Simulation summary

W<sub>2</sub>Mo in Fmmm, #69 was studied in r²SCAN, where its cell volume per atom equals 15.9 Å^3/atom.
A nanosheet of Bi<sub>2</sub>Te<sub>2</sub>Se in R-3m, #166 (1 ML) was studied in PBE+D4, where its electron effective mass equals 0.10 m_0.
Within PBE, the ordered CdS<sub>0.2</sub>Te<sub>0.8</sub> (11-20) surface in R3m, #160 (film thickness 6.9 Å) is found to have an ionization energy of 5.39 eV.
Substitutional silicon on the boron site in dolomite-type MgB<sub>2</sub>SnO<sub>6</sub> (x_Si = 25%) was studied in PBEsol (remark: doubtful), where its total spin magnetic moment of the cell equals 0.440 μ_B and its maximum local spin moment equals 0.157 μ_B.
TaNbCo6 in P-6m2 was studied in optB88-vdW+U, where its N(E) within ~0.4 eV of E<sub>F</sub> equals 0.853 states/eV per atom.
Within PBEsol, a neutral Se-on-Te antisite in Pb4Se3Te in R-3m (32-atom cell) is found to have a calculated gap between the highest occupied and lowest unoccupied levels of 0.130 eV.
La<sub>2</sub>AlPt<sub>3</sub> in R-3m, #166 was studied in PBEsol, where its enthalpy of formation equals -1.04 eV/atom.
A neutral vacancy on the zirconium sublattice in HfZrGe<sub>2</sub>S<sub>2</sub> in P4mm, #99 (supercell size: 24 atoms, reference: pure elements) was studied in PET-MAD-S 1.6 (machine-learned potential), where its energy of formation equals 3.90 eV.
A slab cut parallel to the (10-10) plane of ordered Ta<sub>0.5</sub>Nb<sub>0.5</sub>C (~8 Å thick) was studied in PBEsol, where its lattice constant a equals 3.110 Å, its lattice constant b equals 5.523 Å, its average nearest-neighbor distance ⟨d<sub>NN</sub>⟩ equals 2.184 Å and its thickness between the outermost atoms equals 6.623 Å.
Substitutional vanadium on the molybdenum site in ordered W<sub>0.5</sub>Mo<sub>0.5</sub>Se<sub>2</sub> in P-6m2, #187 (doped at 1 in 4, biaxially strained by -1.2% in the (0001) plane) was studied in PBE+D3(BJ) (remark: doubtful: the moment doesn't fit the electron count, so bands are partly filled on this k-mesh), where its total spin magnetic moment of the cell equals 0.614 μ_B and its maximum local spin moment equals 0.237 μ_B.
The (100) surface of MoGe2 in Pnma (12.6 Å film) was studied in PBEsol, where its electron work function equals 4.84 eV.
MgZn<sub>2</sub>O<sub>3</sub> in P6<sub>3</sub>mc, #186 was studied in HSE06@PBE, where its calculated widest band gap in the vicinity of the Fermi level equals 3.063 eV and its calculated gap between the highest occupied and lowest unoccupied levels equals 3.063 eV. Experimentally, MgZn2O3 (alloy, P63mc) has a band gap of 3.99 eV (film, optical transmission).
Within PET-OMat-S (machine-learned potential), Y substituting for Hf (site 1 of 2) in Hf2NbTi5Si8 in Pmm2 (1 in 4) is found to have a ΔE<sub>sub</sub> of 0.21 eV.
the CoCu<sub>3</sub> (11-20) surface in R-3m, #166 (film thickness 3.7 Å) was studied in MACE-MPA-0 (machine-learned potential), where its E<sub>surf</sub> equals 1.76 J/m2.
Within PBEsol, YGaPb in P-62m is found to have a min. optical phonon freq. at Γ (imag. as negative) of 29.60 1/cm.
In5GaAs5P in Pm was studied in LDA, where its formation energy referenced to the Pm phases of In<sub>5</sub>GaP<sub>6</sub> and In<sub>5</sub>GaAs<sub>6</sub> equals 0.756 meV/atom.
the GeSi<sub>2</sub> (11-20) surface in P3m1, #156 (H-capped slab of thickness 7.8 Å) was studied in PBE, where its calculated lowest direct band-gap energy E<sub>dir</sub> equals 1.227 eV.
A neutral vacancy on the arsenic sublattice (site 4 of 5) in In<sub>4</sub>Al<sub>2</sub>As<sub>5</sub>Sb in Cm, #8 (supercell size: 36 atoms, reference: pure elements) was studied in r²SCAN (remark: doubtful), where its energy of formation equals 2.96 eV.
Within PBEsol, ordered Sn<sub>0.25</sub>Ge<sub>0.625</sub>Si<sub>0.125</sub> in R3m, #160 is found to have a lattice constant a of 4.152 Å and a lattice parameter c of 40.66 Å.
chalcopyrite CdSiAs<sub>2</sub> was studied in LDA, where its polycrystalline shear modulus in the Voigt-Reuss-Hill approximation equals 35.01 GPa, its E<sub>VRH</sub> equals 90.22 GPa, its elastic constant C<sub>11</sub> equals 106.9 GPa, its elastic constant C<sub>12</sub> equals 53.86 GPa, its elastic constant C<sub>13</sub> equals 56.52 GPa and its elastic constant C<sub>33</sub> equals 93.08 GPa.
the Ni<sub>2</sub>Cu<sub>3</sub> (10-11) surface in R-3m, #166 (film thickness 6.4 Å) was studied in PBEsol, where its electron work function equals 4.81 eV.
Si5GeN8 in Pm was studied in PET-OMat-S+D3(BJ) (machine-learned potential), where its polycrystalline shear modulus in the Voigt-Reuss-Hill approximation equals 108.4 GPa, its E<sub>VRH</sub> equals 280.6 GPa and its formation energy referenced to the P63/m phases of Ge<sub>3</sub>N<sub>4</sub> and Si<sub>3</sub>N<sub>4</sub> equals 10.83 meV/atom.
Substitutional aluminum on the germanium site (site 2 of 4) in Ge<sub>2</sub>SiN<sub>4</sub> in Pm, #6 (1-in-8 replacement) was studied in PBEsol (remark: doubtful), where its total spin magnetic moment of the cell equals 0.131 μ_B and its maximum local spin moment equals 0.059 μ_B.
Within PBE, the ZnSiO<sub>3</sub> (100) surface in C2/m, #12 (film thickness 5.0 Å) is found to have an E<sub>surf</sub> of 1.10 J/m2.